Simulation summary

Cu on the Ni site (6-fold site) in Ni2AgAl3 (P3m1, no. 156) (1 in 8) was studied in r²SCAN, where its cell parameter a equals 2.782 Å, its lattice parameter c equals 12.42 Å, its average of the 6 shortest interatomic distances from the doping site equals 2.506 Å and its ΔV/V (per-atom volumes) equals 0.647 %.
Within r²SCAN, Cu substituting for Si in A15 Mo3Si (Pm-3n) (1 in 8) is found to have a cell parameter a of 4.884 Å, an average of the 12 shortest interatomic distances from the doping site of 2.732 Å and a ΔV/V (per-atom volumes) of -0.066 %.
Y5CN4 (R-3m) was studied in r²SCAN, where its cell parameter a equals 3.470 Å and its lattice parameter c equals 43.25 Å.
Hg on the Ag site (next to 4 Ag and 8 Pd) in Pd4Ag3Cu (C2/m, no. 12) (1 in 12) was studied in r²SCAN, where its cell parameter a equals 5.622 Å, its b equals 5.622 Å, its lattice parameter c equals 8.303 Å, its average of the 12 shortest interatomic distances from the doping site equals 2.845 Å and its ΔV/V (per-atom volumes) equals 0.657 %.
Sn substituting for Ge in Si3C2Ge (P2) (1 in 4) was studied in r²SCAN, where its cell parameter a equals 4.742 Å, its b equals 4.816 Å, its lattice parameter c equals 7.533 Å, its average of the 4 shortest interatomic distances from the doping site equals 2.409 Å and its ΔV/V (per-atom volumes) equals 2.047 %.
Al on the Sn site in Zr5Pb3Sn (P63/mcm, no. 193) (1 in 4) was studied in r²SCAN, where its cell parameter a equals 8.901 Å, its lattice parameter c equals 6.004 Å, its average of the 8 shortest interatomic distances from the doping site equals 2.855 Å and its ΔV/V (per-atom volumes) equals -0.854 %.
Within r²SCAN, Sb substituting for Sn (site 2 of 5) in Sn5Ge7 (Cm) (1 in 10) is found to have a cell parameter a of 22.08 Å, a b of 4.327 Å, a lattice parameter c of 7.012 Å, an average of the 4 shortest interatomic distances from the doping site of 2.778 Å and a ΔV/V (per-atom volumes) of 0.586 %.
eldfellite (NaFeS2O8) was studied in r²SCAN (remark: not the ground state), where its cell parameter a equals 8.020 Å and its b equals 5.202 Å. Experiment gives it a = 8.02, b = 5.14, c = 7.18 Å (on the paper's own axes).